formula	symmetry	method	result	experimental value
Sr3CaSe4	Cmmm	HSE06	D_calc 4.328 g cm⁻³; mean distance to the closest neighbouring atom 3.071 Å; unit cell dimension a 8.758 Å; unit-cell edge length b 12.38 Å; length of lattice vector c 4.378 Å; Sr–neighbour distance averaged over the 6 closest atoms 3.113 Å	-
Nb2V2CN3	P2/m, monoclinic	r²SCAN	D_calc 7.253 g cm⁻³; mean distance to the closest neighbouring atom 2.117 Å; unit cell dimension a 5.033 Å; unit-cell edge length b 2.916 Å; length of lattice vector c 5.332 Å; ∠(a, c) of the conventional cell 90.82 deg	-
zinc-blende CdS	F-43m	GGA-PBEsol	D_calc 4.835 g cm⁻³; mean distance to the closest neighbouring atom 2.526 Å; unit cell dimension a 5.833 Å; average of the 4 shortest interatomic distances from the Cd site 2.526 Å	density = 4.82 g/cm³ (cubic), a = 5.832 Å (X-ray diffraction)
Ta3TiC2Sn2	P3m1, trigonal	r²SCAN	D_calc 11.42 g cm⁻³; mean distance to the closest neighbouring atom 2.370 Å; unit cell dimension a 3.237 Å; length of lattice vector c 13.66 Å; average of the 3 shortest interatomic distances from the Ta site 2.188 Å	-
Ti2S4Br3Cl	P1, triclinic	r2SCAN+D3(BJ)	D_calc 3.540 g cm⁻³; mean distance to the closest neighbouring atom 2.315 Å; unit cell dimension a 6.490 Å; unit-cell edge length b 6.532 Å; length of lattice vector c 6.948 Å; Ti–neighbour distance averaged over the 8 closest atoms 2.553 Å	-
Zr2TiGeO8	Pmmm, orthorhombic	r²SCAN	D_calc 5.191 g cm⁻³; mean distance to the closest neighbouring atom 1.991 Å; unit cell dimension a 3.092 Å; unit-cell edge length b 6.671 Å; length of lattice vector c 6.682 Å; Zr–neighbour distance averaged over the 6 closest atoms 2.060 Å	-
HfZr2SSe5	P3m1, trigonal	r2SCAN+D3(BJ)	D_calc 5.833 g cm⁻³; mean distance to the closest neighbouring atom 2.654 Å; unit cell dimension a 3.752 Å; length of lattice vector c 18.39 Å; average of the 6 shortest interatomic distances from the Zr site 2.682 Å	-
Hf2Zr2As	P-3m1, trigonal	r²SCAN	D_calc 9.169 g cm⁻³; mean distance to the closest neighbouring atom 2.845 Å; unit cell dimension a 3.424 Å; length of lattice vector c 10.96 Å; average of the 6 shortest interatomic distances from the As site 2.663 Å	-